Calculated properties

[LDA] La2Sn2O7 (space group Fd-3m): formation energy = -2.89 eV/atom; vs measured: formation enthalpy -3091 kJ/mol (drop solution calorimetry with the oxides' enthalpies)
[r²SCAN] gallium oxyhydroxide (space group Cmc2₁, No. 36): volume = 8.8 Å³/atom; vs measured: GaO(OH) (Pnma): volume 8.21 Å³/atom (303 K, diffraction)
[HSE] Tl₂SnF₆ (space group P-3m1, No. 164): calculated least direct gap = 5.44 eV
[rev-vdW-DF2] TaSeS (space group P3m1, No. 156): formation energy = -0.97 eV/atom